- LiCuO (I4/mmm): r²SCAN a-axis length 8.393 Å, cell length c 3.824 Å, volumetric mass density 4.266 g/cm^3, ⟨d_NN⟩ 1.873 Å; vs measured: a = 8.514, c = 3.809 Å (diffraction)
- PtPd₂In₃ (P4/mmm): rVV10 cell volume per atom 18.7 Å³ per atom
- Cu2CdSnTe4 (I-42m), -1.6% uniaxial strain along [001]: r²SCAN a-axis length 6.292 Å, cell length c 12.17 Å, volumetric mass density 5.984 g/cm^3, ⟨d_NN⟩ 2.642 Å, shortest Te–X distance (X in the first shell) 2.583 Å, distance from tellurium to the furthest atom in its first coordination sphere 2.837 Å; vs measured: unstrained Cu2CdSnTe4 (I-42m): a = 6.2 Å; unstrained Cu2CdSnTe4 (tetragonal, I-42m): density = 6.1318 g/cm³ (calculated from lattice parameters, X-ray diffraction)
- Cd₂SnSiBi₄ (I4̄): HSE06 ΔE_f 0.11 eV per atom
- BeHg₂Te₃ (Cmc2₁): MACE-MPA-0+D3(BJ) (machine-learned potential) ΔE_f -0.15 eV per atom
- Ga₃Al₂As₄Sb (Imm2): PET-OMat-S (machine-learned potential) cell volume per atom 24.9 Å³ per atom
- Ta₃Ir (Pm3̄n): LDA ΔE_f -0.47 eV per atom
- Cs2TlCl3 (Immm), +1.5% biaxial strain in the (001) plane: LDA lowest zone-centre optic mode frequency (negative when imaginary) -53.95 cm-1
- Cd₄SnS₄Te (R3m): PET-OMat-S (machine-learned potential) lowest zone-centre optic mode frequency (negative when imaginary) 18.49 cm-1
- Co₃AgC (Pm3̄m): PBEsol ΔE_f 0.21 eV per atom
- TiPd₅P (P4/mmm): PBEsol DOS near E_F (about ±0.2 eV) 0.584 states/eV per atom, modulus of rigidity (Hill average) 67.57 GPa, VRH Young's modulus 182.1 GPa, single-crystal elastic constant C11 262.9 GPa, single-crystal elastic constant C12 186.2 GPa, single-crystal elastic constant C13 149.8 GPa
- AlGaSe₅ (I4̄): r²SCAN calculated smallest direct gap 2.075 eV
- Heusler ScCo₂Sn: optB88-vdW+SOC DOS near E_F (about ±0.2 eV) 0.390 states/eV per atom, highest spin moment of any atom 0.631 μ_B, largest absolute orbital contribution to an atom's magnetic moment 0.028 μ_B; vs measured: ordered moment = 0.55 μB (for Co, magnetization at 5 K)
- Sc₃HF₂Br₃I₃ (Cm): r2SCAN+D3(BJ) (remark: doubtful) hole effective mass m_h* harmonically averaged over directions 0.674 mₑ
- Au3TaSeTe3 (R3m): r2SCAN+D3(BJ) ΔE_f -0.23 eV per atom
- MgZnSSe (Cc): PBEsol ε(0) 8.3
- Ni₂AuZn₃ (P4/mmm): rSCAN (remark: doubtful: it includes the strain energy of another functional's geometry) ΔE_f -0.23 eV per atom
- W2RhAl (I4/mmm): HSE06 calculated energy band gap 0.00 eV
- Zr3Ag (Pm-3n), on the lattice of Zr3Zn: r2SCAN-L DOS near E_F (about ±0.2 eV) 1.291 states/eV per atom
- Sn₇Ge₄Si (P3m1): r²SCAN a-axis length 4.373 Å, cell length c 21.52 Å, volumetric mass density 5.356 g/cm^3, ⟨d_NN⟩ 2.660 Å
- Ti₃CoIr₂Al₆ (Cmmm), at 10 GPa: OFR2 calculated energy band gap 0.00 eV
- Ge₂SiN₄ (Imma): HSE06 calculated energy band gap 3.68 eV
- TiVGe (Pmmn): r²SCAN DOS near E_F (about ±0.2 eV) 0.528 states/eV per atom
- Sr₃Ag₂PdZn₃Ga₃ (Cm): PBEsol (remark: doubtful: it relaxed to a cell whose proportions differ from the given one's by over 8%) DOS near E_F (about ±0.4 eV) 0.490 states/eV per atom, max. Γ phonon freq. (computed cell) 207.9 cm-1, excess enthalpy over a mechanical mixture of R3m SrPdZnGa and R3m SrAgZnGa 6.761 meV atom⁻¹
- InSiO₃ (P3̄1m): LDA cell volume per atom 13.2 Å³ per atom
- Hg2ZnSeTe2 (Cm): PET-OMat-S (machine-learned potential) lowest zone-centre optic mode frequency (negative when imaginary) 23.33 cm-1, κ_l,avg (300 K) 1.032 W/m-K, mean κ_lat of the monoisotopic crystal at room temperature 1.034 W/m-K
- AgSb3 (R-3m): PET-OMat-S (machine-learned potential) cell volume per atom 26.7 Å³ per atom
- Ba₂Ir₂AgRhB₄ (C222): PBEsol cell volume per atom 17.3 Å³ per atom
- B₂AsN (P4̄m2), +1% biaxial strain in the (001) plane: MACE-MPA-0 (machine-learned potential) (remark: doubtful: it relaxed to a cell whose proportions differ from the given one's by over 8%) cell volume per atom 9.9 Å³ per atom
- Mo₂BGe (P6₃/mmc): PBEsol lowest zone-centre optic mode frequency (negative when imaginary) 108.9 cm-1, ab-plane electron-phonon resistivity at room temperature 32.90 μΩ·cm, ρ_c (phonon-limited, 300 K) 26.00 μΩ·cm, total EPC strength λ 0.711, electronic mean free path ℓ at room temperature 4.312 nm
- SrMgZnSi₂ (I4̄m2): HSE06 DOS near E_F (about ±0.2 eV) 0.130 states/eV per atom, modulus of rigidity (Hill average) 45.70 GPa, VRH Young's modulus 109.6 GPa, single-crystal elastic constant C11 123.0 GPa, single-crystal elastic constant C12 25.91 GPa, single-crystal elastic constant C13 31.22 GPa
- MgZnSi₂Sb₂P₂ (C2): HSE06 conduction-band effective mass 0.22 mₑ